Simulation summary

* Sc4AlInN6 (Cmmm), (010) surface, 13.4 Å film: PET-MAD-S 1.6+D3(BJ) (machine-learned potential) surface energy 1.49 J/m²
* AgAuIn (No. 160): DFT-PBEsol volume 18.7 Å³ per atom
* ZrTiN2 (P-6m2), (11-20) surface, 4.6 Å film: DFT-PBEsol surface energy 2.77 J/m²
* CdSnO3 (R32), Sb substituting for Sn, 1 in 6: DFT-PBEsol lattice constant a 5.593 Å, lattice constant c 14.44 Å, mean distance from the doped site to its 6 nearest neighbours 2.066 Å, change in volume per atom 0.945 %
* ZrPCl (P3m1), sheet, 2 layers: DFT (LDA) (remark: doubtful) electron affinity 3.91 eV
* GeSeSnTe (No. 160), point defect Hᵢ⁰, 28-atom cell, μ_i = μ_i(pure element): MACE-MPA-0 (machine-learned potential) defect formation energy 0.80 eV
* MgN₂Sn(112̄0) (No. 156), t_film = 6.8 Å: DFT-PBEsol electron affinity 4.74 eV
* Cd₃CoSe₄ (No. 38): RPBE (remark: doubtful: it includes the strain energy of another functional's geometry) energy of formation -0.43 eV per atom
* Ge₂Sb₂Te₅(010) (No. 8), t_film = 12.2 Å: DFT-HSE06 computed band gap 0.77 eV [lab value: bulk Ge2Sb2Te5 (alloy, P-3m1): optical gap = 0.5 eV (optical absorption edge)]
* SnGeSi2O8 (P1): LAK (remark: doubtful: it includes the strain energy of another functional's geometry) energy of formation -2.36 eV per atom
* Sb6SeTe8 (P1), neutral Sb vacancy (site 6 of 6), 30-atom cell, from the pure elements: DFT-PBE defect formation energy 1.70 eV
* In2SeS (P-3m1): PBE+D3(BJ) lowest optical phonon at the zone centre (negative if imaginary) 19.23 cm⁻¹
* Re4S5Se3 (Pm): BLYP (remark: doubtful: it includes the strain energy of another functional's geometry) energy of formation -0.16 eV per atom
* PtNi3 (P4/mmm), (110) surface, 3.7 Å film: DFT-PBEsol computed band gap 0.00 eV
* In2AlPAs2 (Cm), neutral P-on-As antisite (next to 2 Al and 2 In), 36-atom cell, from the pure elements: DFT (LDA) (remark: doubtful: it includes the strain energy of another functional's geometry) defect formation energy 0.05 eV
* 8H-SZn (No. 186), point defect v_S⁰ (site 3 of 4), Zn-rich limit, 48-atom supercell: PBE+D3(BJ) (remark: doubtful: it includes the strain energy of another functional's geometry) defect formation energy 1.85 eV
* AgTa₃ (No. 223), point defect v_Ag⁰, calculated in a cell of 32 atoms: DFT-PBEsol mean outward shift of the defect site's first shell of neighbours -0.091 Å, largest shift of a host atom 0.103 Å
* Hf₃InN₄ (No. 221), point defect Zr_Hf, substituted fraction x = 1/24: SevenNet-0 (machine-learned potential) substitution energy 0.04 eV
* Al₂NP(112̄0) (No. 160), t_film = 8.6 Å: PW91 ionization potential 4.93 eV
* AlHOS, freestanding sheet: r2SCAN+D3(BJ)-ATM mean in-plane Young's modulus of the sheet 158.3 N/m
* AlLuO₃ (No. 160), point defect Ti_Lu, substituted fraction x = 1/7: DFT-PBE computed widest gap near the Fermi level 2.860 eV, computed gap between filled and empty levels 0.418 eV
* tetragonal Si₂W, point defect v_Si⁰, calculated in a cell of 27 atoms: DFT-PBE mean outward shift of the defect site's first shell of neighbours -0.012 Å, largest shift of a host atom 0.137 Å
* GeN₄Si₂ (No. 9), point defect v_Ge⁰, calculated in a cell of 28 atoms: HSEsol computed widest gap near the Fermi level 2.311 eV, computed gap between filled and empty levels 1.219 eV, net spin moment of the cell 4 μB, largest spin moment on one atom 0.558 μB
* PdTe₂(111) (No. 205), t_film = 7.6 Å: DFT-PBE (remark: doubtful: it includes the strain energy of another functional's geometry) surface energy 0.44 J/m²